Computed values

- CaCu5-type Co5Y: DFT (LDA) net magnetic moment μ 1.09 Bohr magnetons per atom; vs experimental value: saturation moment per atom = 1.283 μB (powder, 4.24 K, magnetization in fields up to 70 kOe)
- α-AlLiO2: DFT-r2SCAN static ε_r 11.0
- Nb2PbSrO6 in P4/mmm: DFT-r2SCAN volumetric mass density 7.216 g cm⁻³, mean NN distance 2.185 Å, cell length a 4.043 Å, cell parameter along the c axis 8.118 Å, average distance from the Nb site to its 6 nearest neighbors 2.024 Å
- NaCl-type BaSe: HSE06@PBE computed energy band gap 2.81 eV; vs experimental value: band gap = 3.42 eV (NaCl structure, 2 K, indirect, X-Gamma)
- BiAgF4 in Cmmm: RPBE electron effective mass 0.86 m₀
- ZnCd3Mg2Te6 in C222, +0.5% uniaxial strain along [100]: DFT-r2SCAN electron effective mass 0.14 m₀
- Ni3Fe2Mn in Pmmm, -1.5% biaxial strain in the (100) plane: DFT-PBEsol d_max from Mn to its first coordination shell 2.471 Å, ε_⊥ (normal to the (100) plane) 0.844 %
- Ti3SiSe8 in C2/m: DFT-PBE density of states within about 0.4 eV of the Fermi energy 0.361 states/eV per atom